PBEsol run on ordered Sn0.4Ge0.6Se0.2Te0.8 (No. 8) finished: mean atomic volume = 27.4 Å^3/atom
r²SCAN run on tetragonal lead titanate (No. 99) finished: mean atomic volume = 12.9 Å^3/atom; vs observed: volume 12.67 Å³/atom (158 K, diffraction)
PET-OMat-S+D3(BJ) (machine-learned potential) run on ordered In0.75Ga0.25Se (No. 11) finished: mean atomic volume = 28.2 Å^3/atom
MACE-MPA-0 (machine-learned potential) run on InAl2 (P-3m1) (remark: doubtful: it relaxed to a cell whose proportions differ from the given one's by over 8%) finished: mean atomic volume = 20.2 Å^3/atom
rev-vdW-DF2 run on LaYO3 (lanthanum yttrium oxide) (No. 156) finished: mean atomic volume = 15.1 Å^3/atom
PBE run on ordered Hf0.5Ti0.5O2 (No. 5) finished: mean atomic volume = 12.9 Å^3/atom
PET-OMAD-S (machine-learned potential) run on Nb2Ta2CN3 (No. 35) finished: mean atomic volume = 10.8 Å^3/atom
PBEsol run on ordered Mg0.25Cd0.25Zn0.5Se (No. 8) finished: mean atomic volume = 24.6 Å^3/atom
PBE+D3(BJ) run on ordered GaTe0.375Se0.375S0.25 (No. 6) finished: mean atomic volume = 25.8 Å^3/atom
PBE run on alpha-PbO2-type tin dioxide finished: mean atomic volume = 12.4 Å^3/atom; vs observed: SnO2 (P42/mnm): volume 11.91 Å³/atom (diffraction)
PBE run on ZnSnSb2 (I-42d) finished: mean atomic volume = 32.7 Å^3/atom
MACE-MPA-0+D3(BJ) (machine-learned potential) run on wurtzite copper(I) chloride finished: mean atomic volume = 18.8 Å^3/atom; vs observed: volume 21.25 Å³/atom (diffraction)